At the PBEsol level, AgCLiSe₃ (space group Cc) (P = 6 GPa) shows a maximum first-shell bond length around lithium of 2.997 angstrom and a volume strain ε_V of -12.66 %. At the PBE level, Y2TiAlO6 (space group Fm-3m) shows a total magnetic moment per atom of 0.07 μ_B/atom. According to r2SCAN, a sheet of SnBi2Te4 has a valence band maximum below the vacuum level of 5.26 eV. According to PBEsol, a freestanding sheet of SeTeV has a ΔE_f of -0.52 eV per atom. According to PET-OMat-S (machine-learned potential), V6AlSiC4 (space group P-6m2) has an elastic modulus C44 of 165.6 GPa. According to AM05+U, MnSe (space group R3̄m) (biaxially strained by +1.5% in the (0001) plane, cell otherwise fixed) has a total magnetic moment per atom of 0.00 μ_B/atom. According to PBEsol, Ni2In-type Mn2Sn (space group P63/mmc) has a spin polarization around the Fermi energy of -16.16 %, a maximum site-projected spin moment of 2.953 Bohr magnetons, a polarization-averaged intraband plasma energy of 3.855 eV, an intraband plasma frequency ω_p (E ∥ c) of 3.252 eV, a ρ_0λ averaged over transport directions of 13.82 10⁻¹⁶ Ω m² and a bulk resistivity × MFP, basal plane of 13.30 10⁻¹⁶ Ω m². At the PBE+D3(BJ) level, S₇SeSn₂V₂ (space group P3m1) (ε_[112̄0] = -2%, uniaxial) shows a mean lateral strain ε_lat of 0.697 %. At the PBE+D3(BJ) level, ZnPb3O4 (space group P4mm) shows a m_e* of 0.45 m_0. At the PBEsol level, Cu₂Ni₆PdSn₃ (space group P3̄m1) (P = 6 GPa) shows a cell parameter a of 4.148 angstrom, a unit-cell parameter c of 10.20 angstrom, a mass density of 10.29 g/cm³ and an average nearest-neighbour interatomic distance of 2.496 angstrom. According to revPBE, rock-salt GeSe ((001) biaxial strain, ε = +1.5%) has a calculated min. direct gap of 0.391 eV. When unstrained GeSe (orthorhombic layered, Pnma) is measured, the smallest direct gap is 1.21 eV (300 K, photoreflectance). At the SCAN level, Ga2NAs (space group P3m1) shows a ΔE_f of -0.11 eV per atom. At the PBEsol level, NiCu (space group Pmmn) (+1.5% biaxial strain in the (001) plane, other dimensions held) shows a calculated E_gap of 0.00 eV. At the PBEsol level, Ge₃N₄ (space group I4̄3d) shows a ΔE_f of -0.15 eV per atom. Measurements on Ge3N4 (phase not stated) find a formation enthalpy of -65.3 kJ/mol (298 K). According to PBE, brookite O₂Ti (space group Pbca) has a m_e* of 1.81 m_0. In experiments on O2Ti (anatase, I41/amd), the electron mass is 1 m_e (single crystal). At the r2SCAN level, TiNbGe4 (space group F222) (at 20 GPa) shows a cell parameter a of 4.819 angstrom, a length of lattice vector b of 8.273 angstrom, a unit-cell parameter c of 8.587 angstrom, a mass density of 8.368 g/cm³, an average nearest-neighbour interatomic distance of 2.547 angstrom and a shortest Ti–neighbor distance in the first coordination shell of 2.561 angstrom.